DFT results

alpha-niobium(IV) oxide by HSE06+D3 → compression modulus 257 GPa; vs lab value: bulk modulus 236 GPa (distorted rutile (alpha), single crystal, ultrasonic measurements)
karrooite (magnesium dititanate), geometry optimized with r2SCAN by RPA → compression modulus 183 GPa; vs lab value: bulk modulus 167 GPa (single crystal, high-pressure single-crystal X-ray diffraction to 8 GPa)
niobium iron antimonide half-Heusler by PBE+U → compression modulus 168 GPa
L12 NbRh3 by r²SCAN → compression modulus 273 GPa
CeSn3 (Pm-3m) by PET-OMat, Reuss's bound at 300 K, on a structure that the potential relaxed and DFT didn't → compression modulus 55 GPa; vs lab value: bulk modulus 54 GPa
zirconium orthogermanate (I41/a) by r2SCAN, Reuss's bound at 300 K → compression modulus 217 GPa; vs lab value: bulk modulus 238 GPa
PrRu4P12 (Im-3) by optB86b-vdW → compression modulus 167 GPa; vs lab value: bulk modulus 207 GPa (give or take 12, at room temperature, by x-ray diffraction under pressure, on a powder)
barium zinc fluoride (Cmc21) by revTPSS → compression modulus 57 GPa
perovskite NaO3Os by PET-OMat, Reuss's bound at 300 K, on a structure that the potential relaxed and DFT didn't → compression modulus 144 GPa; vs lab value: bulk modulus 152 GPa (orthorhombic perovskite, synchrotron XRD compression to 41 GPa)
thallium arsenic selenide (R3m) by revPBE+D3 → compression modulus 24 GPa
tetragonal moly disilicide by r2SCAN+rVV10 → compression modulus 223 GPa; vs lab value: bulk modulus 193.5 GPa (tetragonal, about 96% dense, 6.041 g/cc)
hcp zinc metal (P63/mmc) by r²SCAN → compression modulus 80 GPa; vs lab value: bulk modulus 69.4 GPa (hcp, polycrystal, 293 K)
alpha-zirconium (P63/mmc) by OFR2 → compression modulus 96 GPa; vs lab value: bulk modulus 94.9 GPa (298 K)
In (I4/mmm) by rVV10 → compression modulus 34 GPa; vs lab value: bulk modulus 41.6 GPa (tetragonal, single crystal, 298 K, Reuss value from single-crystal elastic constants)
scheelite-type lead(II) tungstate (I41/a) by rev-vdW-DF2 → compression modulus 72 GPa; vs lab value: bulk modulus 64 GPa (scheelite type, 298 K, K' fixed at 4)
B2 YMg (Pm-3m) by optB86b-vdW → compression modulus 42 GPa; vs lab value: bulk modulus 42 GPa (Voigt average from measured stiffnesses)
wurtzite ZnS (P63mc) by LDA → compression modulus 86 GPa; vs lab value: bulk modulus 76.4 GPa (single crystal)
cubic Cs2F6KMn by HSE06 → compression modulus 34 GPa
BaFeO10Si4 (P4/ncc) by PBE+U → compression modulus 81 GPa; vs lab value: bulk modulus 62 GPa (gillespite I (tetragonal), single crystal, isothermal, static compression)
cubic Laves phase cerium dialuminide by RPBE → compression modulus 68 GPa; vs lab value: bulk modulus 62 GPa (C15 Laves, powder, 298 K, Murnaghan fit below 15 GPa, helium medium, high-pressure XRD)
rutile-type nickel difluoride by LDA → compression modulus 147 GPa; vs lab value: bulk modulus 120.7 GPa (adiabatic)
europium iron garnet (EuIG) by revPBE → compression modulus 120 GPa; vs lab value: bulk modulus 155 GPa (garnet, single crystal, 298 K, from single-crystal stiffnesses)
fayalite (ferrous orthosilicate) by HSE06 → compression modulus 136 GPa; vs lab value: bulk modulus 136.7 GPa (298 K, isothermal)
titanite-type CaSi2O5 (C2/c) by BEEF-vdW, Reuss's bound, as under hydrostatic pressure → compression modulus 154 GPa; vs lab value: bulk modulus 178.2 GPa (titanite A2/a, isothermal, A2/a phase stable above about 0.2 GPa, K' fixed at 4, high-pressure X-ray diffraction)